Computed values

cubic antiperovskite Mg3AsN by HSE -> electronic permittivity 8.61, lowest optical vibration at Γ 143 cm⁻¹, highest vibration at Γ, with the longitudinal shift 629 cm⁻¹
RhVO4 (I41md) by r²SCAN -> electronic permittivity 15.60, lowest optical vibration -148 cm⁻¹, highest vibration at Γ, with the longitudinal shift 811 cm⁻¹, largest principal refractive index 4.11, largest principal Born charge of V 8.49 e
cesium hexafluoroarsenate (R-3) by r²SCAN -> electronic permittivity 2.00, lowest optical vibration at Γ 67 cm⁻¹, highest vibration at Γ, with the longitudinal shift 722 cm⁻¹
Ni3 Rb2 Se4 (Fmmm) by r²SCAN -> electronic permittivity 7.22
C4 Hf1 O5 (P4/m) by r²SCAN -> electronic permittivity 3.45
Ag3 Cl1 O4 Se1 (P-43m) by r²SCAN -> electronic permittivity 4.07, lowest optical vibration at Γ 35 cm⁻¹, highest vibration at Γ, with the longitudinal shift 844 cm⁻¹, mean frequency of the polar vibrations 71 cm⁻¹
Mo3 O12 Rb2 Ti1 (R32) by r²SCAN -> electronic permittivity 4.72, lowest optical vibration 28 cm⁻¹, highest vibration at Γ, with the longitudinal shift 943 cm⁻¹, largest principal refractive index 2.28, largest principal Born charge of Mo 9.76 e
Be1 C2 N2 S2 (C2) by LDA -> electronic permittivity 3.55, lowest optical vibration at Γ 81 cm⁻¹, highest vibration at Γ, with the longitudinal shift 2220 cm⁻¹, total width of the hyperbolic ranges 222 cm⁻¹, lowest polar vibration 423 cm⁻¹
LiCuTa2O6 (R3) by HSE -> electronic permittivity 5.01, lowest optical vibration at Γ 79 cm⁻¹, highest vibration at Γ, with the longitudinal shift 916 cm⁻¹
demicheleite-(I) (bismuth sulfide iodide) (Pnma) by r²SCAN -> electronic permittivity 9.22
F4 Na2 Pd1 (P21/c) by r²SCAN -> electronic permittivity 2.35
Ag1 Te2 Tl3 (P21/c) by r²SCAN -> electronic permittivity 15.70
monoclinic lanthanum tantalate by r²SCAN -> electronic permittivity 4.73, lowest optical vibration at Γ 29 cm⁻¹, highest vibration at Γ, with the longitudinal shift 866 cm⁻¹, mean frequency of the polar vibrations 83 cm⁻¹ [lab value: electronic permittivity 4.63 (monoclinic P21/c, ceramic, 300 K, infrared reflectivity fit)]
Hf1 Lu1 O4 Rb1 (P2/m) by r²SCAN -> electronic permittivity 3.15
MgCdGeSe4 (Pnma) by r²SCAN -> electronic permittivity 6.88, lowest optical vibration at Γ 31 cm⁻¹, highest vibration at Γ, with the longitudinal shift 311 cm⁻¹
ordered K0.7Na0.3Cl (R-3m) by r²SCAN -> electronic permittivity 2.31, lowest optical vibration 26 cm⁻¹, highest vibration at Γ, with the longitudinal shift 226 cm⁻¹, frequency of Na in step with its own copies 139 cm⁻¹
B2 Ba1 O8 Si2 (P321) by r²SCAN -> electronic permittivity 2.66, lowest optical vibration 89 cm⁻¹, highest vibration at Γ, with the longitudinal shift 1431 cm⁻¹, polar coupling factor 1/ε∞ − 1/ε0 0.243
CsPtTlP2 (Cmcm) by r²SCAN -> electronic permittivity 12.77
Ag1 Lu1 Te2 (R-3m) by r²SCAN -> electronic permittivity 9.95
Be1 Cl1 N3 (P-6) by r²SCAN -> electronic permittivity 2.57
Ba2CaF6 (I4/mmm) by r²SCAN -> electronic permittivity 2.26, lowest optical vibration 64 cm⁻¹, top vibration frequency 389 cm⁻¹
HgAlS2 (Pbam) by r²SCAN -> electronic permittivity 6.15
Ba2AcN2Cl (P-3m1) by r²SCAN -> electronic permittivity 5.76
calcium metaniobate (P-3) by HSE -> electronic permittivity 3.87, lowest optical vibration at Γ 131 cm⁻¹, highest vibration at Γ, with the longitudinal shift 821 cm⁻¹, static birefringence 2.17, lowest polar vibration 178 cm⁻¹
Fr1 La1 O2 (I-42d) by r²SCAN -> electronic permittivity 3.41, lowest optical vibration 48 cm⁻¹, top vibration frequency 604 cm⁻¹
PTO (Cmcm) by HSE -> electronic permittivity 4.57, lowest optical vibration at Γ -113 cm⁻¹, highest vibration at Γ, with the longitudinal shift 902 cm⁻¹ [lab value: PbTiO3 (P4mm): electronic permittivity 7 (300 K)]
Ho2 O6 Ti1 Zn1 (P21/m) by r²SCAN -> electronic permittivity 4.89, lowest optical vibration at Γ 79 cm⁻¹, highest vibration at Γ, with the longitudinal shift 720 cm⁻¹, mean frequency of the polar vibrations 169 cm⁻¹
Ag1 Se1 Tl1 (Pnma) by r²SCAN -> electronic permittivity 13.12, lowest optical vibration at Γ 22 cm⁻¹, highest vibration at Γ, with the longitudinal shift 155 cm⁻¹
mercury(II) iodate (P21/c) by r²SCAN -> electronic permittivity 4.83
Hg2Si2O5 (C2) by HSE -> electronic permittivity 2.87, lowest optical vibration at Γ 49 cm⁻¹, highest vibration at Γ, with the longitudinal shift 1162 cm⁻¹
barium monoaluminate (I-4) by r²SCAN -> electronic permittivity 2.73, lowest optical vibration at Γ 103 cm⁻¹, highest vibration at Γ, with the longitudinal shift 951 cm⁻¹
gallium sesquisulfide (C2) by r²SCAN -> electronic permittivity 5.75 [lab value: Ga2S3 (γ, F-43m): electronic permittivity 5.8 (298 K, infrared reflectivity)]